DFT results

[TASK] anatase TiO2 in I41/amd, tetragonal, +0.75% shear strain between [001] and [110]: calculated direct gap Eg,dir = 3.333 eV [expt.: unstrained TiO2 (anatase, I41/amd): smallest direct gap 3.5 eV]
[B1WC] rhombohedral CsCuF6 in R-3, rhombohedral: volume per atom = 17.1 Å3/atom
[DFT-PBEsol] rhombohedral Sc2TiInO6 in R3, rhombohedral, at 2 GPa: magnetic moment = 0.10 μ_B/atom
[OFR2] rhombohedral PbSnO3 in R-3c, rhombohedral, at 6 GPa (remark: doubtful: it includes the strain energy of another functional's geometry): enthalpy difference with respect to the Fd-3m structure = -154.4 meV per atom
[PBE0] C26H34N4 in P-1: calculated electronic band gap = 3.15 eV
[r2SCAN+rVV10] monoclinic MnGeBr4 in C2/m, monoclinic, on the lattice of MnGeCl4: arithmetic mean of the Voigt and Reuss shear moduli = 20.38 GPa, Hill Young's modulus EH = 54.34 GPa, max. atomic spin moment ms = 4.540 Bohr magnetons, Poisson's ratio from the Hill-averaged bulk and shear moduli = 0.333
[PET-OMAD-S+D3(BJ) (machine-learned potential)] orthorhombic SeO2 in P212121, orthorhombic, at 3 GPa: volume per atom = 12.6 Å3/atom [expt.: SeO2 (P42/mbc) at ambient pressure: volume 14.65 Å³/atom (173 K, diffraction)]
[r2SCAN-L] hexagonal Zr6CuBi2 in P-62m, hexagonal: volume per atom = 22.5 Å3/atom
[DFT-PBEsol] Cd6Si2NF in Fm-3m: formation energy per atom = 0.30 eV/atom
[DFT-PBEsol] cubic ScCu7O12 in Im-3, cubic, +3% biaxial strain in the (110) plane: mean density of states in a window of roughly ±0.4 eV centred on EF = 0.471 states/eV per atom, E_strain = 13.40 meV per atom, average in-plane stress (σxx + σyy)/2 (tensile > 0) = 7.903 GPa
[PET-OMat-S (machine-learned potential)] cubic MgRh2S4 in Fd-3m, cubic, on the lattice of MnRh2S4: longitudinal wave velocity of the polycrystalline aggregate = 5.886 km s⁻¹, aggregate shear-wave velocity VS = 2.838 km s⁻¹, elastic Debye temperature θD = 362.0 K
[DFT-PBEsol] tetragonal Ti2Mo5 in I4/mmm, tetragonal: volume per atom = 15.3 Å3/atom